DFT results

| Crystal | Symmetry | System | Theory | Remark | Result | expt. |
|---|---|---|---|---|---|---|
| ZrRu3C | Pm-3m | +1.5% shear strain between [001] and [110] | SCAN | - | computed band gap 0.0 eV | - |
| monoclinic scandium aluminate (ScAlO3) | #8 | - | DFT-LDA | - | formation energy -3.5 eV per atom | - |
| rhombohedral HfWCSi | #160 | - | DFT (PBEsol) | - | volume 14 Å³ per atom | - |
| InGa3O6 | Cm | +2.25% uniaxial strain along [010], other dimensions held | HSE06@PBE | - | computed band gap 3.1 eV | In0.5Ga1.5O3 (alloy, monoclinic beta-Ga2O3 type (dominant), C2/m): band gap 4.55 eV (film) |
| monoclinic InGa2Al3N6 | #8 | - | mBJ | - | electron effective mass 0.30 electron masses | - |
| orthorhombic Ba3HfTi2O9 | #25 | +2.4% biaxial strain parallel to (100), zero out-of-plane strain | r2SCAN meta-GGA | - | computed band gap 2.5 eV | - |
| half-Heusler LiZnAs | F-43m | - | rSCAN | - | computed smallest direct gap 1.190 eV | band gap 1.51 eV |
| tetragonal NbCuCo2 | #123 | - | SevenNet-0 (machine-learned potential) | doubtful: it relaxed to a cell whose proportions differ from the given one's by over 8% | shear modulus (Hill average) 41.27 GPa; Young's modulus (Hill average) 115.5 GPa; elastic constant C11 214.3 GPa; elastic constant C12 177.4 GPa; elastic constant C13 161.3 GPa; elastic constant C33 293.4 GPa | - |